Formula	Space group	Case	expt.	Theory	Remark	Result
SnPb4Se5	R-3m	+2.4% uniaxial strain parallel to [1-100]	-	r2SCAN	-	E(ε) − E(0) 3.023 meV per atom; σ (uniaxial, tension positive) 1.430 GPa
CO2	Pbcn	at 2 GPa	-	rVV10	-	electron effective mass m* 0.73 mₑ
Ta3Ti4	I4/mmm	-	-	PBEsol	-	density of electronic states g(E) within roughly 0.2 eV on either side of the Fermi level 2.007 states/eV per atom; VRH shear modulus G 25.03 GPa; aggregate Young's modulus Y (VRH) 71.07 GPa; C11 167.2 GPa; C12 134.0 GPa; C13 139.2 GPa
Ta2Sn3S6Se4	P3m1	-	-	PBEsol	-	density of electronic states g(E) within roughly 0.4 eV on either side of the Fermi level 0.280 states/eV per atom
Ge2STe	R3m	(0001) biaxial strain, ε = +0.75%	-	PBEsol	-	cell length a 4.000 Å; lattice constant c 19.55 Å; theoretical density 5.609 g cm⁻³; average nearest-neighbor distance 2.717 Å; shortest Te–neighbor distance in the first coordination shell 2.821 Å; longest Te bond length in the first coordination shell 3.048 Å
CoGe (cobalt monogermanide)	P6_3/mmc	initial structure: wurtzite	-	MS-PBEl	-	density of electronic states g(E) within roughly 0.2 eV on either side of the Fermi level 0.882 states/eV per atom; ⟨vF⟩ 3.403 10⁵ m/s
CH6N3O4Re	P-1	-	-	r2SCAN-L	-	lowest photon energy hν with α ≥ 10 μm⁻¹ 4.265 eV; spectral reflectance at 589 nm 10.85 %; real part of the complex refractive index at 589 nm 1.982; 589 nm extinction coefficient 0.000; real part of the complex refractive index at 193 nm 2.119; 193 nm extinction coefficient 1.103
Hf5C4O	R-3m	-	-	HSE06	-	volume 12.4 Å3/atom
Pb3CdSe4	R-3m	-	-	PBE0	-	calculated E_gap 1.36 eV
KScC2O6	R-3	on the lattice of KTlC2O6	-	WC	-	electron effective mass m* 1.46 mₑ
RuZrNbN2	R3m	-	-	PET-OMat-S (machine-learned potential)	without LO-TO splitting	highest-frequency Γ mode without LO–TO splitting 567 cm^-1
Cs2USe4	I4/mmm	-	-	HSE06	without LO-TO splitting	highest-frequency Γ mode without LO–TO splitting 249 cm^-1
Li6PO5I	F-43m	+3% biaxial strain in the (001) plane, other dimensions held	-	GW (G0W0 from HSE06)	-	calculated Eg^dir 7.995 eV
RhCu5	Cmmm	-	-	r2SCAN+SOC	-	calculated E_gap 0.00 eV
Nb3W6Mo2	C2/m	-	-	HSEsol	-	density of electronic states g(E) within roughly 0.4 eV on either side of the Fermi level 0.361 states/eV per atom
Ba2BiTaO6	Pmm2	-1% uniaxial strain parallel to [010]	-	PBEsol	-	direction-averaged hole mass mh (harmonic mean) 1.108 mₑ; E(ε) − E(0) 0.365 meV per atom; σ (uniaxial, tension positive) -0.598 GPa
Ti8MnWCo2	C2/m	shear strain of +1.5% between the [100] and [010] directions	-	HSE06	-	density of electronic states g(E) within roughly 0.4 eV on either side of the Fermi level 0.814 states/eV per atom
PtCuF4	Immm	-1.5% uniaxial strain parallel to [100]	-	r2SCAN	-	calculated E_gap 0.00 eV
Al4P3As	R3m	-	-	r2SCAN	-	volume 21.1 Å3/atom
MnTaSe3	P21/m	at 1 GPa	-	HSE06	-	calculated E_gap 0.00 eV
WAlO4	Cmmm	(001) biaxial strain, ε = +0.75%	unstrained WAlO4 (C2/m): volume 9.78 Å³/atom (diffraction)	r2SCAN-L	-	volume 10.1 Å3/atom
Sc2TiO5	Cmcm	-	-	HSE06	-	calculated Eg^dir 4.975 eV
VRuPd2	P4/mmm	-	-	PBEsol	-	density of electronic states g(E) within roughly 0.2 eV on either side of the Fermi level 0.874 states/eV per atom; ⟨vF⟩ 3.017 10⁵ m/s; VRH shear modulus G 127.7 GPa; aggregate Young's modulus Y (VRH) 327.8 GPa; C11 365.1 GPa; C12 210.6 GPa
MnRhTe	F-43m	-	-	SOGGA	-	minimum optical phonon frequency ω_min at the Γ point (imaginary modes negative) 175.3 cm^-1